{"formula": "CaZrSiGeO7", "sg": "#1", "case": "under biaxial strain of -2.4% in the (001) plane, other dimensions fixed", "xc": "r2SCAN", "mean in-plane stress σ∥ (positive = tensile) [GPa]": -7.627}
{"formula": "RuAg2O2F4", "sg": "#12", "xc": "PBEsol", "n(193 nm)": 1.462, "extinction coefficient κ (λ = 193 nm)": 0.662, "photon energy at which the absorption coefficient reaches 10 μm⁻¹ [eV]": 0.872}
{"formula": "Sr8AuN4", "sg": "R-3m", "xc": "SCAN+rVV10", "remark": "doubtful: it includes the strain energy of another functional's geometry", "heat of formation [eV/atom]": -0.77}
{"formula": "strontium palladium germanide (SrPdGe3)", "sg": "#107", "xc": "PBEsol", "elastic constant C33 [GPa]": 125.5, "elastic constant C44 [GPa]": 38.68, "VRH Poisson's ratio": 0.318, "vL (polycrystal) [km s⁻¹]": 4.340, "shear sound speed (polycrystalline) [km s⁻¹]": 2.242, "elastic-constant Debye temperature TD [K]": 274.3, "experimental value": "Debye temperature = 268 K (polycrystal, calorimetric, low-temperature heat capacity)"}
{"formula": "cubic double perovskite Sr2WCdO6", "xc": "HSE06", "remark": "doubtful", "hole effective mass (harmonic mean over directions) [m₀]": 0.610}
{"formula": "hafnium selenide (HfSe3)", "sg": "#63", "xc": "r2SCAN+D3(BJ)", "heat of formation [eV/atom]": -1.18}
{"formula": "AuCu3-type ScGa3", "xc": "HSE06", "DOS within ~0.4 eV of EF [states/eV per atom]": 0.337}
{"formula": "intermetallic MnFePt3Ni3", "sg": "#12", "xc": "r2SCAN", "net magnetic moment μ [μB per atom]": 1.32}
{"formula": "PtCuAsO", "sg": "#129", "xc": "LDA", "remark": "doubtful", "DOS within ~0.2 eV of EF [states/eV per atom]": 0.488}
{"formula": "CmSe2", "sg": "P4/nmm", "xc": "PBEsol+SOC", "net magnetic moment μ [μB per atom]": 2.19}
{"formula": "magnesium zirconium titanium oxide (Mg2ZrTiO6)", "sg": "#146", "xc": "PBEsol", "atomic volume [A^3/atom]": 10.8}
{"formula": "NaAl2S3I", "sg": "#8", "xc": "TASK", "remark": "doubtful", "hole effective mass (harmonic mean over directions) [m₀]": 0.802}
{"formula": "monoclinic VTe2", "case": "(010) biaxial strain, ε = +1%", "xc": "r2SCAN+D3(BJ)", "DOS within ~0.2 eV of EF [states/eV per atom]": 0.530, "elastic strain energy [meV atom⁻¹]": 1.255, "mean in-plane stress σ∥ (positive = tensile) [GPa]": 0.832}
{"formula": "hafnium tantalum vanadium carbide (HfTa2VC3)", "sg": "#160", "case": "(0001) biaxial strain, ε = +1%", "xc": "r2SCAN", "unit cell dimension a [Å]": 3.151, "length of lattice vector c [Å]": 30.09, "D_calc [g cm⁻³]": 12.08, "average nearest-neighbor distance ⟨dNN⟩ [Å]": 2.174, "minimum distance from Ta to its nearest neighbors [Å]": 2.218, "maximum distance from Ta to its first-shell neighbors [Å]": 2.310}
{"formula": "molybdenum tungsten nitride (Mo2WN)", "sg": "#194", "xc": "r2SCAN+rVV10", "DOS within ~0.2 eV of EF [states/eV per atom]": 0.646}
{"formula": "Pb2Cd3SnTe6", "sg": "P3m1", "xc": "HSE06", "calculated band gap [eV]": 0.00}
{"formula": "CsGeBiI6", "sg": "#149", "xc": "PBEsol", "D_calc [g cm⁻³]": 4.418, "average nearest-neighbor distance ⟨dNN⟩ [Å]": 3.077, "unit cell dimension a [Å]": 7.699, "length of lattice vector c [Å]": 8.610, "average nearest-neighbor distance at the 2-coordinate I site [Å]": 3.022}
{"formula": "intermetallic ScHfBi", "sg": "#139", "xc": "PET-OMAD-S (machine-learned potential)", "elastic constant C44 [GPa]": 28.18, "VRH Poisson's ratio": 0.310, "vL (polycrystal) [km s⁻¹]": 3.510, "shear sound speed (polycrystalline) [km s⁻¹]": 1.841, "elastic-constant Debye temperature TD [K]": 214.9}
{"formula": "intermetallic Nb5Au", "sg": "#12", "xc": "HSE06", "remark": "doubtful: it includes the strain energy of another functional's geometry", "heat of formation [eV/atom]": -0.06}
{"formula": "MgV2P2O10", "sg": "#12", "case": "uniaxially strained by +2% along [010]", "xc": "HSE12s", "calculated band gap [eV]": 4.55}
{"formula": "intermetallic MnCoFe2", "sg": "#123", "case": "uniaxially strained by +0.75% along [001]", "xc": "MEAM (force field)", "atomic volume [A^3/atom]": 11.8}
{"formula": "Fe5CoRh2", "sg": "I4/mmm", "case": "-1.5% biaxial strain in the (001) plane", "xc": "LDA", "atomic volume [A^3/atom]": 11.6}
{"formula": "Lu2Ge2O5", "sg": "#164", "xc": "r2SCAN+rVV10", "hole effective mass (harmonic mean over directions) [m₀]": 1.545, "median optical transition energy [eV]": 5.303}
{"formula": "intermetallic RhNiAgIn3", "sg": "#38", "xc": "r2SCAN", "heat of formation [eV/atom]": -0.17}
{"formula": "CHN5O3", "sg": "Cc", "case": "-2.4% uniaxial strain along [001], other dimensions held", "xc": "r2SCAN+D3(BJ)", "remark": "doubtful", "hole effective mass (harmonic mean over directions) [m₀]": 4.101}
{"formula": "iron cobalt sulfide (FeCo2S4)", "sg": "#12", "xc": "r2SCAN", "remark": "doubtful: it relaxed to a cell whose proportions differ from the given one's by over 8%", "minimum optical phonon frequency ω_min at the Γ point (imaginary modes negative) [cm⁻¹]": 129.1}
{"formula": "Ti5NbIr6", "sg": "Immm", "xc": "PBEsol", "atomic volume [A^3/atom]": 14.7}
{"formula": "zirconium nickel silicide (ZrNi2Si2)", "sg": "#139", "xc": "SevenNet-l3i5 (machine-learned potential)", "Voigt–Reuss–Hill shear modulus [GPa]": 55.17, "VRH-averaged elastic modulus E [GPa]": 150.4, "elastic constant C11 [GPa]": 236.8, "elastic constant C12 [GPa]": 144.3, "elastic constant C13 [GPa]": 155.9, "elastic constant C33 [GPa]": 264.3}
{"formula": "WOBr4", "sg": "#79", "case": "under biaxial strain of -2.25% in the (001) plane, other dimensions fixed", "xc": "GLLB-SC", "calculated band gap [eV]": 1.74}
{"formula": "lanthanum scandium oxide (LaScO)", "sg": "#129", "case": "cell parameters taken from LaAlO", "xc": "PBEsol", "calculated band gap [eV]": 0.00}
{"formula": "tin lead silicide (Sn3Pb6Si5)", "sg": "#160", "xc": "LDA", "DOS within ~0.4 eV of EF [states/eV per atom]": 0.241}
{"formula": "cesium lithium chromium fluoride (Cs2LiCrF6)", "sg": "#164", "xc": "PBEsol+SOC", "net magnetic moment μ [μB per atom]": 0.30}